DFT results

We ran PET-OMat-S (machine-learned potential) on TiPtSi2 (Pmma) (remark: doubtful: it relaxed to a cell whose proportions differ from the given one's by over 8%) and found that its bulk modulus B0 is 153 GPa.

We ran DFT-PBEsol on BaSrSb4O12 (P2/m) ([100] axis strained uniaxially by +2.25%) (remark: doubtful) and found that its hole conductivity effective mass (directional harmonic mean) is 4.978 m₀.

We ran DFT-PBEsol on CaMn2As2 (P-3m1) (+2% biaxial strain in the (0001) plane, other dimensions held) (remark: doubtful: the gap is so narrow that the bands may be crossed or inverted) and found that its calculated direct band gap is 0.693 eV.

We ran MEAM (force field) on Fe2Ni (P-3m1) (+1.5% biaxial strain in the (10-10) plane) and found that its average volume per atom is 11.8 Å^3/atom.

When RhPtAl2 (P4/mmm) is calculated with MS2 (remark: doubtful: it includes the strain energy of another functional's geometry), the formation energy is -1.03 eV per atom.

We ran hybrid DFT (HSE06) on cubic GeTiO3 and found that its calculated band gap is 3.18 eV.

We ran LAK on B4NPSb2 (R3m) (remark: doubtful: it includes the strain energy of another functional's geometry) and found that its formation energy is 0.50 eV per atom.

When Cd2Re2O7 (Fd-3m) is calculated with HSE03, the highest spin magnetic moment among all atomic sites is 1.750 μB.

When SnGeO4 (Cmmm) (biaxial ε∥ = -3%, (010) plane) is calculated with rigid-ion Morse (force field), the average volume per atom is 10.1 Å^3/atom.

We ran DFT-PBE on NbSiC2 (P3m1) and found that its formation energy is 0.03 eV per atom.

We ran HSE06@PBE on 2H-WSSe (P6_3mc) (biaxial ε∥ = -1%, (0001) plane) and found that its calculated direct band gap is 2.296 eV. In experiments on WSSe (alloy, P63/mmc), the optical gap is 1.77 eV (1 layer, micro-photoluminescence peak).

We ran DFT-PBEsol on a two-dimensional crystal of AlBAs2 and found that its mean nearest-neighbor separation is 2.056 Å, its thickness excluding van der Waals radii is 0.000 Å, its cell parameter a is 3.646 Å, its cell parameter along the b axis is 6.580 Å and its average distance from the As site to its first coordination shell is 2.008 Å.

We ran PET-OMat-S (machine-learned potential) on Ga5AlN6 (P31m) (+2% uniaxial strain along [11-20], other dimensions held) and found that its strain-induced change in total energy is 4.937 meV atom⁻¹ and its uniaxial stress (tension positive) is 6.674 GPa.

When TaWS4 (P-6m2) is calculated with PBE+D3(BJ), the cell parameter a is 3.228 Å, the c lattice constant is 12.03 Å, the D_calc is 7.543 g/cm^3, the mean nearest-neighbor separation is 2.436 Å, the smallest first-neighbour distance of tungsten is 2.422 Å and the longest W bond length in the first coordination shell is 2.422 Å.

When cubic PbHfO3 is calculated with DFT-PBE, the cell parameter a is 4.156 Å, the D_calc is 10.03 g/cm^3 and the mean nearest-neighbor separation is 2.250 Å.

When InGa2SbBi2 (P3m1) (biaxial ε∥ = +1.5%, (0001) plane) is calculated with DFT (r2SCAN), the relative change in the (0001) interplanar spacing is -0.855 %.

When W2Si3 (Fmmm) is calculated with DFT-PBE, the average volume per atom is 14.8 Å^3/atom.

We ran PET-MAD-S 1.6 (machine-learned potential) on CdHgTe2 (P-6m2) (relaxed from P-6m2) and found that its average volume per atom is 34.5 Å^3/atom.

We ran DFT-PBE on Ba2RuSnO6 (P4/mmm) and found that its formation energy is -1.93 eV per atom.

When C54 TiSi2 (biaxial ε∥ = +1.2%, (001) plane) is calculated with MACE-MPA-0 (machine-learned potential), the strain-induced change in total energy is 3.324 meV atom⁻¹ and the mean in-plane normal stress in the tension-positive convention is 3.154 GPa.

When InH3O3 (P6_3/m) is calculated with DFT-PBEsol (remark: without LO-TO splitting), the maximum zone-center phonon frequency (no LO-TO splitting) is 3549 cm⁻¹.

When BiSbSe3 (Cm) is calculated with hybrid DFT (HSE06) (remark: doubtful: the step to a band edge, which was taken from another method's bands, may not hold here), the calculated direct band gap is 0.641 eV.

We ran DFT-PBE on ZrMoN2 (P-6m2) (biaxial ε∥ = -1%, (0001) plane) and found that its electronic density of states near the Fermi level (within about 0.2 eV) is 0.435 states/eV per atom and its average band velocity magnitude at EF is 2.631 10⁵ m/s.

We ran DFT-PBE on monoclinic HfO2 (biaxial ε∥ = -0.75%, (001) plane) and found that its average volume per atom is 11.6 Å^3/atom. Experimentally, unstrained HfO2 (P21/c) has a volume of 11.53 Å³/atom (diffraction).